Computed values

trigonal Sc₃B₅N₈ (space group #156)
functional: PBE+D3(BJ)
density of states within about 0.4 eV of the Fermi level: 0.280 states/eV per atom

monoclinic PtPdAu₂ (space group #10), +1.5% strain along the [100] axis, no transverse cell relaxation
functional: DFT-PBEsol
remark: doubtful: the average over energy may be far from the value at the Fermi level itself, and can even change the other way
density of states within about 0.4 eV of the Fermi level: 0.662 states/eV per atom

Si7C4Ge3 (space group Imm2)
functional: DFT (LDA)
density of states within about 0.4 eV of the Fermi level: 0.160 states/eV per atom

yavapaiite-type BaMoP₂O₈, under biaxial strain of +1.6% in the (001) plane
functional: DFT-PBEsol
remark: doubtful
density of states within about 0.4 eV of the Fermi level: 0.237 states/eV per atom
spin polarisation near the Fermi level: 98.85 %

hexagonal ZrFe₆Ge₆ (space group #191)
functional: SCAN
density of states within about 0.4 eV of the Fermi level: 0.490 states/eV per atom
spin polarisation near the Fermi level: -15.25 %
largest spin moment on one atom: 2.484 μB
experiment: ordered moment 1.96 μB (for Fe, 2 K, powder neutron diffraction)

hexagonal Hf₃Mo₂Ga₃ (space group #193)
functional: DFT-PBE
density of states within about 0.4 eV of the Fermi level: 0.501 states/eV per atom

rhombohedral ordered CuGa₀.₂₅Al₁.₇₅ (space group #160)
functional: DFT-PBEsol
density of states within about 0.4 eV of the Fermi level: 0.281 states/eV per atom

ZrV6N7 (space group R-3)
functional: rev-vdW-DF2
density of states within about 0.4 eV of the Fermi level: 0.717 states/eV per atom